LaCo2B2 (I4/mmm): theory against experiment

### Resistivity at 300 K
| source | value | notes |
|---|---|---|
| lab | 70 μΩ cm | polycrystal, 300 K, DC four-probe |
| PBEsol | 20.63 μΩ cm | calculated |
| r2SCAN | 23.36 μΩ cm | calculated |

### Lattice constant c
| source | value | notes |
|---|---|---|
| lab | 10.215 Å | 298 K |
| lab | 10.205 Å | 300 K, synchrotron powder XRD |
| lab | 10.225 Å | 298 K |
| lab | 10.2 Å | polycrystal, powder X-ray diffraction |
| r2SCAN | 10.26 Å | calculated |
| PBEsol | 10.13 Å | calculated |
| PBE | 10.25 Å | calculated |

### Band gap
| source | value | notes |
|---|---|---|
| lab | 0 eV | metallic, no gap |
| optB88-vdW | 0.00 eV | calculated |
| LAK | 0.00 eV | calculated |
| revTPSS | 0.00 eV | calculated |
| SCAN | 0.00 eV | calculated |
| PBEsol | 0.00 eV | calculated |
| r2SCAN | 0.00 eV | calculated |
| LDA | 0.00 eV | calculated |
| WC | 0.00 eV | calculated |
| MS2 | 0.00 eV | calculated |
| r2SCAN+SOC | 0.00 eV | calculated |
| PBE | 0.00 eV | calculated |
| vdW-DF2 | 0.00 eV | calculated |
| OFR2 | 0.00 eV | calculated |
| HSE06 | 0.00 eV | calculated |

### Lattice constant a
| source | value | notes |
|---|---|---|
| lab | 3.61 Å | polycrystal, powder X-ray diffraction |
| lab | 3.619 Å | 298 K |
| lab | 3.616 Å | powder, X-ray diffraction |
| lab | 3.617 Å | 298 K |
| PBE | 3.597 Å | calculated |
| PBEsol | 3.559 Å | calculated |
| r2SCAN | 3.583 Å | calculated |